Calculated properties

Formula, Symmetry, System, Theory, Remark, Result, measured
HfNbTi₂O₈, Cm, biaxially strained by +1.6% in the (100) plane, PBEsol, -, "energy relative to the unstrained cell 5.448 meV/atom; mean in-plane stress, positive in tension 4.394 GPa", -
α-Sc, -, -, PBEsol, -, lowest optical phonon at the zone centre (negative if imaginary) 136.7 cm⁻¹, -
Na₂LaYO₄, C2/m, -, PBEsol, -, mean electron mass 0.45 m_e, -
Sr2TiSnO6, P4/mmm, -, WC, -, volume 12.8 Å³/atom, -
NbTiN₂, C2, in the unit cell of HfTiN₂, PBEsol, -, computed band gap 0.00 eV, -
shandite Co₃Sn₂S₂, -, biaxially strained by -0.5% in the (0001) plane, PBE+rVV10L+U, -, net moment 0.43 μB/atom, "unstrained Co3Sn2S2 (R-3m): saturation moment per atom 0.1286 μB (single crystal, 2 K, SQUID magnetometry)"
ordered CuTa₀.₅Nb₀.₅O₃, R32, -, LDA, doubtful, hole mass (harmonic mean over directions) 2.827 m_e, -
ordered AlP₀.₂₅Sb₀.₅As₀.₂₅, Pmm2, pressure: 8 GPa, LDA, -, volume 22.3 Å³/atom, -